{"formula": "WIr", "sg": "P4/mmm", "xc": "RPBE", "electronic density of states near the Fermi level (within about 0.2 eV) [states/eV per atom]": 0.438, "mean Fermi speed [10⁵ m/s]": 7.786}
{"formula": "NbAg", "sg": "Cmmm", "xc": "PBEsol+SOC", "electronic density of states near the Fermi level (within about 0.2 eV) [states/eV per atom]": 0.751, "mean Fermi speed [10⁵ m/s]": 5.443}
{"formula": "body-centered cubic Ag", "xc": "PBEsol", "electronic density of states near the Fermi level (within about 0.2 eV) [states/eV per atom]": 0.278, "mean Fermi speed [10⁵ m/s]": 13.74, "elastic stiffness coefficient c11 [GPa]": 109.7, "elastic stiffness coefficient c12 [GPa]": 120.3, "elastic stiffness coefficient c44 [GPa]": 70.63}
{"formula": "VSnSe3S", "case": "2D sheet, +0.8% biaxial strain in its plane", "xc": "PBEsol", "electronic density of states near the Fermi level (within about 0.2 eV) [states/eV per atom]": 0.435, "spin polarization around the Fermi energy [%]": 22.71, "maximum site-projected spin moment [μ_B]": 0.523, "elastic strain energy [meV/atom]": 1.041, "mean in-plane stress (σ_xx + σ_yy)/2 (negative in compression) [N/m]": 0.528}
{"formula": "Nb6AlSb", "sg": "Pm-3", "case": "+1% uniaxial strain along [111]", "xc": "SCAN", "electronic density of states near the Fermi level (within about 0.2 eV) [states/eV per atom]": 1.310}
{"formula": "AuInSn2", "sg": "P-6m2", "xc": "r²SCAN", "remark": "doubtful", "electronic density of states near the Fermi level (within about 0.2 eV) [states/eV per atom]": 0.401}
{"formula": "PtCuAsS2", "sg": "Cmc21", "case": "+1.2% uniaxial strain along [010]", "xc": "r²SCAN", "remark": "doubtful", "electronic density of states near the Fermi level (within about 0.2 eV) [states/eV per atom]": 0.071}
{"formula": "SrRuO3", "sg": "I4/mcm", "case": "+1% biaxial strain in the (001) plane", "xc": "PBE", "electronic density of states near the Fermi level (within about 0.2 eV) [states/eV per atom]": 0.455, "spin polarization around the Fermi energy [%]": -34.90, "maximum site-projected spin moment [μ_B]": 1.308, "elastic strain energy [meV/atom]": 1.958, "⟨σ_∥⟩ (tension positive) [GPa]": 2.662, "experiment": "unstrained SrRuO3 (Pnma): ordered moment = 1.4 μB (for Ru, neutron powder diffraction)"}
{"formula": "Ge8SiC", "sg": "Imm2", "xc": "LDA", "electronic density of states near the Fermi level (within about 0.2 eV) [states/eV per atom]": 0.102}
{"formula": "GaAl2", "sg": "P-3m1", "case": "+2.4% biaxial strain in the (0001) plane, other dimensions held", "xc": "BLYP", "electronic density of states near the Fermi level (within about 0.2 eV) [states/eV per atom]": 0.410, "mean Fermi speed [10⁵ m/s]": 13.08, "elastic strain energy [meV/atom]": 6.197, "⟨σ_∥⟩ (tension positive) [GPa]": 1.831}
{"formula": "Ru2Pt", "sg": "P-3m1", "case": "on the lattice of Ru2Co", "xc": "vdW-DF-cx", "electronic density of states near the Fermi level (within about 0.2 eV) [states/eV per atom]": 0.912, "mean Fermi speed [10⁵ m/s]": 5.697}
{"formula": "AuCu3InBi", "sg": "P-6m2", "xc": "LDA", "electronic density of states near the Fermi level (within about 0.2 eV) [states/eV per atom]": 0.298}
{"formula": "Co", "sg": "Fm-3m", "xc": "r²SCAN", "electronic density of states near the Fermi level (within about 0.2 eV) [states/eV per atom]": 0.646, "mean Fermi speed [10⁵ m/s]": 5.394, "spin polarization around the Fermi energy [%]": -60.74, "shear modulus (VRH average) [GPa]": 104.8, "isotropic Young's modulus in the Voigt–Reuss–Hill (VRH) scheme [GPa]": 269.6, "elastic stiffness coefficient c11 [GPa]": 282.2, "experiment": "Young's modulus = 199.7 GPa (β (fcc), 298 K), C11 = 225 GPa (298 K); Co (P63/mmc): shear modulus = 79 GPa"}
{"formula": "In3AsSb2", "sg": "I4/mmm", "case": "-3% biaxial strain in the (001) plane", "xc": "LDA", "remark": "doubtful: the k-mesh, or the interpolation on it, may be too coarse", "electronic density of states near the Fermi level (within about 0.2 eV) [states/eV per atom]": 0.570}
{"formula": "CdSnSbCl", "sg": "Amm2", "xc": "PBEsol", "electronic density of states near the Fermi level (within about 0.2 eV) [states/eV per atom]": 0.299, "mean Fermi speed [10⁵ m/s]": 7.420}
{"formula": "CrVS4", "sg": "P-6m2", "case": "+2.25% shear strain between [11-20] and [0001]", "xc": "LDA", "electronic density of states near the Fermi level (within about 0.2 eV) [states/eV per atom]": 0.506, "maximum site-projected spin moment [μ_B]": 0.000}